optB86b-vdW run on LiPtCd₂ intermetallic (Fm-3m, cubic) (remark: without LO-TO splitting) finished: highest-frequency Γ mode without LO–TO splitting = 309 cm⁻¹
rVV10 run on molybdenum tin sulfide MoSnS₄ (P-6m2, hexagonal) (remark: without LO-TO splitting) finished: highest-frequency Γ mode without LO–TO splitting = 398 cm⁻¹
GFN1-xTB (tight binding) run on zinc blende Si₀.₅Ge₀.₅ (F-43m, cubic) (remark: without LO-TO splitting) finished: highest-frequency Γ mode without LO–TO splitting = 332 cm⁻¹; vs measured: Si0.5Ge0.5 (diamond-type random alloy, Fd-3m): highest zone-centre phonon 490 cm⁻¹ (film, 300 K, Raman scattering)
GGA-PBEsol run on indium gallium aluminum phosphide In₃Ga₂AlP₆ (P3m1, trigonal) (remark: without LO-TO splitting) finished: highest-frequency Γ mode without LO–TO splitting = 432 cm⁻¹